Simulation summary

Compound, Symmetry, Case, Method, Remark, Result, experiment
monoclinic Ga2AlP2As(010) surface, #8, 3.9 Å film, DFT (PBEsol), -, computed VBM–CBM gap 1.8 eV, -
monoclinic Co3Cu, #12, -, DFT (PBEsol), -, "near-Fermi-level density of states (DOS, window half-width ≈ 0.4 eV) 0.942 states/eV per atom; spin polarisation near the Fermi level -64.41 %; largest on-site spin moment 1.704 Bohr magnetons", -
titanium monosilicide, -, "thin film exposing the (100) face, about 7 Å thick, with Hf for the outermost Ti", DFT (PBEsol), -, work function φ 3.7 eV, -
nickel(001) surface, -, 8.8 Å film, vdW-DF-cx, -, "near-Fermi-level density of states (DOS, window half-width ≈ 0.2 eV) 1.777 states/eV per atom; spin polarisation near the Fermi level -79.99 %; largest on-site spin moment 0.728 Bohr magnetons", -
zinc blende hafnium monocarbide(110) surface, -, 10.7 Å film, hybrid DFT (HSE06), -, IP 3.6 eV, -
Sn5S7Se3, -, sheet, HSE03, doubtful, IP 6.7 eV, -
hexagonal AlV(11-20) surface, #187, 4.1 Å film, DFT (PBEsol), -, "near-Fermi-level density of states (DOS, window half-width ≈ 0.2 eV) 0.984 states/eV per atom", -
InGaSe2, R3m, -, PET-OMAD-S+D3(BJ) (machine-learned potential), -, lowest zone-center optical phonon frequency (negative if imaginary) 40.61 cm^-1, -
orthorhombic sodium disulfide, #63, under +1.5% of biaxial strain in the (11-20) plane, DFT (PBE), -, computed largest energy gap near the Fermi level 1.226 eV; computed energy gap between occupied and unoccupied states 1.226 eV, -
orthorhombic In2Ga4P3Sb3, #25, "neutral In_Ga (next to 4 P), 24-atom cell", r2SCAN+D4, -, "near-Fermi-level density of states (DOS, window half-width ≈ 0.4 eV) 0.024 states/eV per atom", -
Sr2HfTiO6, P4mm, -, DFT (PBEsol), doubtful, reciprocal of the direction-averaged inverse hole effective mass 1.244 m0, -
Mg5Pb, P-62m, "(10-10) surface, 9.6 Å film", DFT (PBEsol), -, average distance from each atom to its closest neighbor 3.099 angstrom; slab thickness between the outermost nuclei 7.986 angstrom; minimum atomic pair distance r_min 3.017 angstrom, -
cubic Pd3In(111) surface, #221, 6.8 Å film, DFT-LDA, -, work function φ 5.1 eV, -
Na2BrCl, P4/mmm, "neutral Li interstitial, 32-atom cell, from the pure elements", DFT (PBEsol), -, ΔEf 1.4 eV, -
tungsten disulphide, -, 2D slab, DFT (PBE), -, IP 5.7 eV, -
delta′-niobium mononitride(10-10) surface, -, 10.2 Å film, PET-MAD-S 1.6 (machine-learned potential), -, surface energy σ 2.3 J/m^2, -
monoclinic ScTaS6, #6, "2D slab, 1 layer", rev-vdW-DF2, doubtful, work function φ 4.6 eV, -
monoclinic ordered Sb2Se1.5TeS0.5, #8, -, PBEsol+D3, -, enthalpy of mixing ΔH_mix from the P-1 end members Sb4Se3Te3 and Sb4Se3S3 5.265 meV/atom, -
V2Cl3Br3, -, sheet, SCAN, "doubtful: the cells may differ in a second way, such as a distortion that only some of them made, so their differences needn't come from the stated change", work function φ 6.4 eV, -
Mo2S2SeTe, Pm, "sheet, 1 layer", PBE+D3(BJ), -, average distance from each atom to its closest neighbor 2.480 angstrom; thickness d from the bottommost to the topmost atom 3.457 angstrom; a-axis lattice constant 3.271 angstrom; length of lattice vector b 5.649 angstrom, -
monoclinic Ta4NbWCN5, #6, -, DFT (PBEsol), -, E_f -1.3 eV atom⁻¹, -
gallium(III) nitride, -, "thin film exposing the (110) face, about 8 Å thick", DFT-LDA, -, a-axis lattice constant 3.154 angstrom; length of lattice vector b 4.461 angstrom; average distance from each atom to its closest neighbor 1.884 angstrom; thickness d from the bottommost to the topmost atom 6.354 angstrom, -
hexagonal zirconium monotelluride(11-20) surface, #187, 15.2 Å film, DFT (PBE), -, computed VBM–CBM gap 0.0 eV, -
monoclinic lithium carbonate(001) surface, -, 8.4 Å film, DFT (PBEsol), -, IP 6.1 eV, -
Cd2Ta2O7, Fd-3m, -, HSE06@PBE, -, computed largest energy gap near the Fermi level 3.541 eV; computed energy gap between occupied and unoccupied states 3.541 eV, band gap 3.35 eV
cubic iron(001) surface, #225, 18.7 Å film, DFT (PBEsol), doubtful, work function φ 5.0 eV, Fe (Im-3m): work function 4.67 eV ((001) face)
NaLiHg, P-6m2, "Cu substituting for Li, 1 in 12", PBE+D3(BJ), -, "near-Fermi-level density of states (DOS, window half-width ≈ 0.4 eV) 0.457 states/eV per atom", -
rhombohedral ordered TiPtGe0.5Si0.5(11-20) surface, #160, 10.4 Å film, optB86b-vdW, doubtful: it includes the strain energy of another functional's geometry, surface energy σ 2.3 J/m^2, -
orthorhombic Fe5Co(010) surface, #65, 8.0 Å film, DFT (PBE), -, net magnetization 2.5 Bohr magnetons per atom, -
Cs2CaSnBr6, P4/mmm, -, DFT (PBE), -, average volume per atom 40 Å³ per atom, -
PtPdTe4, P21/c, "(010) surface, 9.9 Å film", DFT (PBEsol), -, surface energy σ 0.4 J/m^2, -
tetragonal ordered Sn0.5Ge0.5O2, #119, -, DFT (r2SCAN), -, effective mass of electrons 0.25 m0, -